Calculated properties

Q: What does PET-OMAD-S (machine-learned potential) give for In5Al2AsSb6 in R3m?
A: The K_0 is 46 GPa.

Task: estimate the SevenNet-0 (machine-learned potential) result for CdZrO3 (cadmium zirconate) in Pnma.
Answer: min. optical phonon freq. at Γ (imag. as negative) -28.62 cm-1

Q: What does DFT-PBEsol give for Na2SnTeO6 in R3 (+2% [0001] uniaxial strain, lateral dimensions fixed)?
A: The ε_s is 8.4.

Q: What does MS-PBEl give for ZrNbGe2Sb2 in P4mm?
A: The formation energy from the elements is -0.54 eV per atom.

Task: estimate the DFT-PBEsol result for Li5NCl2 in R-3m.
Answer: formation energy from the elements -1.16 eV per atom

Q: What does HSE12s give for Ca6Al2C in C2/m (fixed Ca6Al2O cell)?
A: The calculated electronic band gap is 0.00 eV.

Q: What does DFT-r2SCAN give for C40 chromium disilicide (15 GPa)?
A: The a-axis length is 4.277 Å, the c is 6.201 Å, the density is 5.486 g cm⁻³, the nearest-neighbor distance averaged over all atoms is 2.407 Å, the shortest center-to-vertex distance in the Si coordination polyhedron is 2.406 Å and the maximum first-shell Si–neighbour separation r_max is 2.473 Å.
When CrSi2 (C40, P6222) at ambient pressure is measured, the density is 4910 kg/m³, or 4.91 g/cm³. When CrSi2 (hexagonal, P6222) at ambient pressure is measured, a = 4.428, c = 6.363 Å.

Task: estimate the PET-OMAD-S (machine-learned potential) result for SnPtSe4 in Imma.
Answer: V/N 24.8 A^3/atom

Q: What does PBEsol+SOC give for KAg3ZrSe4 in P-43m?
A: The V/N is 28.9 A^3/atom.

Task: estimate the mBEEF result for MgCrO4 (magnesium chromate) in I41/amd.
Answer: reciprocal of the direction-averaged inverse hole effective mass 3.498 m_0

Task: estimate the PET-OMat-S+D3(BJ) (machine-learned potential) result for MgTe (magnesium telluride) in Fm-3m (+3% (111) biaxial strain).
Answer: V/N 26.4 A^3/atom
When unstrained MgTe (P63mc) is measured, the volume is 32.42 Å³/atom (diffraction).

Q: What does HISS give for TaTi3C4 in Cmmm?
A: The D(E) averaged from about 0.2 eV below to about 0.2 eV above E_F is 0.141 states/eV per atom.

Task: estimate the vdW-DF3-opt2 result for AlMo5 in Cmmm.
Answer: D(E) averaged from about 0.2 eV below to about 0.2 eV above E_F 0.805 states/eV per atom

Q: What does WC give for W4RhAl5 in P4/m?
A: The calculated electronic band gap is 0.00 eV.

Task: estimate the DFT-PBEsol result for AgCuZnSiSe4 in I-4.
Answer: modulus of rigidity (Hill average) 23.60 GPa, E_Hill 63.40 GPa, elastic constant C11 88.02 GPa, elastic constant C12 55.48 GPa and elastic constant C13 57.99 GPa

Q: What does DFT-PBEsol give for ZnAl2HfN4 in I-42m?
A: The formation energy from the elements is -1.16 eV per atom.